First-principles data

In2GaAs3 (P3m1) | PET-OMat-S (machine-learned potential) | lattice thermal conductivity at 300 K, averaged over x, y and z 13.42 W/mK | κ_lat ⊥ c at 300 K 13.67 W/mK | κph ∥ c at 300 K 12.92 W/mK | orientation-averaged phonon thermal conductivity at 300 K for isotopically pure material 13.47 W/mK
ZnO (F-43m), +3.38% shear strain between [001] and [110] | r2SCAN meta-GGA | lattice thermal conductivity at 300 K, averaged over x, y and z 51.45 W/mK | orientation-averaged phonon thermal conductivity at 300 K for isotopically pure material 57.61 W/mK [experimental value: unstrained ZnO (P63mc): thermal conductivity 54 W/(m K) (300 K, handbook value)]
tetragonal AlInAg₂Se₄ (I-4, #82) | PET-MAD-S 1.6 (machine-learned potential) | lattice thermal conductivity at 300 K, averaged over x, y and z 0.934 W/mK | κ_lat ⊥ c at 300 K 0.967 W/mK | κph ∥ c at 300 K 0.867 W/mK | orientation-averaged phonon thermal conductivity at 300 K for isotopically pure material 0.936 W/mK
rhombohedral ordered PbGe₀.₅Si₃.₅ (R3m, #160) | DFT (PBEsol) (remark: doubtful: two programs disagree under PBEsol; metallic, and in good metals electrons carry most of the heat; the lattice part leaves out scattering by electrons, so may be too high) | lattice thermal conductivity at 300 K, averaged over x, y and z 16.03 W/mK | κ_lat ⊥ c at 300 K 20.92 W/mK | orientation-averaged phonon thermal conductivity at 300 K for isotopically pure material 16.99 W/mK
tungstenite (WS₂) (P6₃/mmc, #194), at 6 GPa | PET-OMat-S+D3(BJ) (machine-learned potential) | lattice thermal conductivity at 300 K, averaged over x, y and z 134.4 W/mK | κ_lat ⊥ c at 300 K 195.5 W/mK | κph ∥ c at 300 K 12.37 W/mK | orientation-averaged phonon thermal conductivity at 300 K for isotopically pure material 192.3 W/mK [experimental value: WS2 (P63/mmc) at ambient pressure: thermal conductivity 53 W/(m K) (bilayer), thermal conductivity 124 W/(m K) (in the basal plane, 295 K), thermal conductivity 1.7 W/(m K) (along c, 295 K)]
cubic ordered In₀.₂₅Al₀.₇₅Sb (P-43m, #215), at 2 GPa | PET-OMat-S (machine-learned potential) | lattice thermal conductivity at 300 K, averaged over x, y and z 14.55 W/mK | orientation-averaged phonon thermal conductivity at 300 K for isotopically pure material 14.66 W/mK
wurtzite ZnS, sheared by +4.5% between the [0001] and [11-20] axes | r2SCAN meta-GGA | lattice thermal conductivity at 300 K, averaged over x, y and z 32.30 W/mK | κ_lat ⊥ c at 300 K 32.22 W/mK | κph ∥ c at 300 K 32.45 W/mK | orientation-averaged phonon thermal conductivity at 300 K for isotopically pure material 35.42 W/mK [experimental value: unstrained ZnS (cubic, F-43m): thermal conductivity 0.27 W/(cm K), or 27 W/(m K) (300 K); unstrained ZnS (wurtzite, P63mc): thermal conductivity 27 W/(m K) (in the basal plane); unstrained ZnS (zincblende, F-43m): thermal conductivity 0.264 W/(cm K), or 26.4 W/(m K) (273 K)]
Ba2SSe (P4/mmm) | PET-MAD-S 1.6+D3(BJ) (machine-learned potential) | lattice thermal conductivity at 300 K, averaged over x, y and z 6.722 W/mK | κ_lat ⊥ c at 300 K 6.772 W/mK | κph ∥ c at 300 K 6.620 W/mK | orientation-averaged phonon thermal conductivity at 300 K for isotopically pure material 6.783 W/mK
monoclinic ZnBa₂O₂I₂ (C2/m, #12) | r2SCAN meta-GGA | lattice thermal conductivity at 300 K, averaged over x, y and z 1.452 W/mK | orientation-averaged phonon thermal conductivity at 300 K for isotopically pure material 1.456 W/mK
orthorhombic SnZnCu₂Se₂S₂ (Fmm2, #42), 1/1 superlattice | PET-OMAD-S (machine-learned potential) | lattice thermal conductivity at 300 K, averaged over x, y and z 6.885 W/mK | orientation-averaged phonon thermal conductivity at 300 K for isotopically pure material 7.022 W/mK
chalcopyrite-type SnZnSb₂ | PET-OMat-S+D3(BJ) (machine-learned potential) | lattice thermal conductivity at 300 K, averaged over x, y and z 8.970 W/mK | κ_lat ⊥ c at 300 K 8.993 W/mK | κph ∥ c at 300 K 8.925 W/mK | orientation-averaged phonon thermal conductivity at 300 K for isotopically pure material 9.122 W/mK [experimental value: thermal conductivity 4.1 W/(m K) (polycrystal, 85% dense, 295 K, less the electrons' part, laser flash)]
ε-InSe, at 6 GPa | PET-OMAD-S+D3(BJ) (machine-learned potential) | lattice thermal conductivity at 300 K, averaged over x, y and z 5.335 W/mK | κ_lat ⊥ c at 300 K 6.095 W/mK | κph ∥ c at 300 K 3.817 W/mK | orientation-averaged phonon thermal conductivity at 300 K for isotopically pure material 5.413 W/mK [experimental value: InSe (R3m) at ambient pressure: thermal conductivity 0.76 W/(m K) (along c, 295 K, time-domain thermoreflectance); InSe (γ, R3m) at ambient pressure: thermal conductivity 10.42 W/(m K) (in the basal plane)]
TiSi3C4 (P3m1), at 7.5 GPa | PET-OMAD-S (machine-learned potential) | lattice thermal conductivity at 300 K, averaged over x, y and z 141.5 W/mK | κ_lat ⊥ c at 300 K 181.9 W/mK | κph ∥ c at 300 K 60.69 W/mK | orientation-averaged phonon thermal conductivity at 300 K for isotopically pure material 160.6 W/mK
orthorhombic ZnMg₂O₃ (Immm, #71), at 2 GPa | PET-OMat-S (machine-learned potential) | lattice thermal conductivity at 300 K, averaged over x, y and z 14.41 W/mK | orientation-averaged phonon thermal conductivity at 300 K for isotopically pure material 14.73 W/mK
montroydite (HgO) (Pnma, #62) | r2SCAN+D3(BJ) (remark: doubtful: two programs disagree under rev-vdW-DF2) | lattice thermal conductivity at 300 K, averaged over x, y and z 4.124 W/mK | orientation-averaged phonon thermal conductivity at 300 K for isotopically pure material 4.139 W/mK
orthorhombic ZnCd₂Te₃ (Imm2, #44) | PET-OMAD-S (machine-learned potential) | lattice thermal conductivity at 300 K, averaged over x, y and z 5.402 W/mK | orientation-averaged phonon thermal conductivity at 300 K for isotopically pure material 5.504 W/mK
hexagonal BaLiAs (P-6m2, #187) | PET-OMat-S (machine-learned potential) | lattice thermal conductivity at 300 K, averaged over x, y and z 2.374 W/mK | κ_lat ⊥ c at 300 K 2.167 W/mK | κph ∥ c at 300 K 2.789 W/mK | orientation-averaged phonon thermal conductivity at 300 K for isotopically pure material 2.401 W/mK
cubic ordered Mg₀.₇₅Cd₀.₂₅Se (P-43m, #215) | r2SCAN meta-GGA | lattice thermal conductivity at 300 K, averaged over x, y and z 9.337 W/mK | orientation-averaged phonon thermal conductivity at 300 K for isotopically pure material 9.780 W/mK
orthorhombic GaInAg₂O₄ (Pmma, #51) | r2SCAN meta-GGA (remark: doubtful) | lattice thermal conductivity at 300 K, averaged over x, y and z 11.27 W/mK | orientation-averaged phonon thermal conductivity at 300 K for isotopically pure material 11.34 W/mK
rhombohedral CuCNTe (R3m, #160) | DFT (PBEsol) (remark: doubtful: two programs disagree under PBEsol) | lattice thermal conductivity at 300 K, averaged over x, y and z 4.657 W/mK | κ_lat ⊥ c at 300 K 3.906 W/mK | κph ∥ c at 300 K 6.158 W/mK | orientation-averaged phonon thermal conductivity at 300 K for isotopically pure material 4.693 W/mK
rhombohedral ordered Mg₀.₆Zn₀.₄O (R-3m, #166), +0.8% biaxial strain parallel to (0001) | PET-OMAD-S (machine-learned potential) | lattice thermal conductivity at 300 K, averaged over x, y and z 7.385 W/mK | κ_lat ⊥ c at 300 K 8.508 W/mK | κph ∥ c at 300 K 5.139 W/mK | orientation-averaged phonon thermal conductivity at 300 K for isotopically pure material 7.539 W/mK
chalcopyrite GaAgTe₂ | PET-OMAD-S (machine-learned potential) | lattice thermal conductivity at 300 K, averaged over x, y and z 2.109 W/mK | κ_lat ⊥ c at 300 K 2.162 W/mK | κph ∥ c at 300 K 2.003 W/mK | orientation-averaged phonon thermal conductivity at 300 K for isotopically pure material 2.121 W/mK [experimental value: thermal conductivity 1 W/(m K) (chalcopyrite, 300 K)]
B3 BeS, uniaxial strain ∥ [110]: +2% | PET-OMat-S+D3(BJ) (machine-learned potential) | lattice thermal conductivity at 300 K, averaged over x, y and z 198.5 W/mK | orientation-averaged phonon thermal conductivity at 300 K for isotopically pure material 218.2 W/mK
rhombohedral CdCN₂ (R-3m, #166) | r2SCAN meta-GGA | lattice thermal conductivity at 300 K, averaged over x, y and z 7.351 W/mK | κ_lat ⊥ c at 300 K 6.415 W/mK | orientation-averaged phonon thermal conductivity at 300 K for isotopically pure material 7.418 W/mK
tetragonal SnZnCu₂S₄ (I-4, #82), +2.4% biaxial strain parallel to (001) | PET-OMat-S (machine-learned potential) | lattice thermal conductivity at 300 K, averaged over x, y and z 5.644 W/mK | κ_lat ⊥ c at 300 K 5.751 W/mK | κph ∥ c at 300 K 5.430 W/mK | orientation-averaged phonon thermal conductivity at 300 K for isotopically pure material 5.680 W/mK [experimental value: unstrained SnZnCu2S4 (I-4): thermal conductivity 4.72 W/(m K) (300 K), thermal conductivity 5.1 W/(m K) (single crystal, 295 K, 3-omega method)]
Al5P4As (I-4m2), at 1 GPa | PET-OMat-S (machine-learned potential) | lattice thermal conductivity at 300 K, averaged over x, y and z 43.36 W/mK | κ_lat ⊥ c at 300 K 51.64 W/mK | orientation-averaged phonon thermal conductivity at 300 K for isotopically pure material 43.36 W/mK
trigonal Al₃AsSb₂ (P3m1, #156), -1.6% biaxial strain parallel to (0001) | PET-MAD-S 1.6 (machine-learned potential) | lattice thermal conductivity at 300 K, averaged over x, y and z 31.20 W/mK | κ_lat ⊥ c at 300 K 33.07 W/mK | κph ∥ c at 300 K 27.45 W/mK | orientation-averaged phonon thermal conductivity at 300 K for isotopically pure material 31.69 W/mK
2H delafossite AlAgO₂ | DFT (PBEsol) | lattice thermal conductivity at 300 K, averaged over x, y and z 42.13 W/mK | κ_lat ⊥ c at 300 K 46.22 W/mK | κph ∥ c at 300 K 33.94 W/mK | orientation-averaged phonon thermal conductivity at 300 K for isotopically pure material 42.66 W/mK
cubic Si₄GeC₃ (P-43m, #215) | PET-OMAD-S (machine-learned potential) (remark: metallic, and in good metals electrons carry most of the heat; the lattice part leaves out scattering by electrons, so may be too high) | lattice thermal conductivity at 300 K, averaged over x, y and z 68.97 W/mK | orientation-averaged phonon thermal conductivity at 300 K for isotopically pure material 82.71 W/mK
trigonal Ca₃SSe₂ (P-3m1, #164), at 0.5 GPa | PET-OMat-S+D3(BJ) (machine-learned potential) | lattice thermal conductivity at 300 K, averaged over x, y and z 9.363 W/mK | κ_lat ⊥ c at 300 K 9.786 W/mK | κph ∥ c at 300 K 8.516 W/mK | orientation-averaged phonon thermal conductivity at 300 K for isotopically pure material 9.896 W/mK
MgTe (F-43m) | PET-OMAD-S (machine-learned potential) | lattice thermal conductivity at 300 K, averaged over x, y and z 10.03 W/mK | orientation-averaged phonon thermal conductivity at 300 K for isotopically pure material 10.35 W/mK
rhombohedral ordered AlP₀.₅Sb₀.₅ (R3m, #160), -3% biaxial strain parallel to (10-10) | PET-OMAD-S+D3(BJ) (machine-learned potential) | lattice thermal conductivity at 300 K, averaged over x, y and z 20.57 W/mK | κ_lat ⊥ c at 300 K 21.94 W/mK | κph ∥ c at 300 K 17.81 W/mK | orientation-averaged phonon thermal conductivity at 300 K for isotopically pure material 20.73 W/mK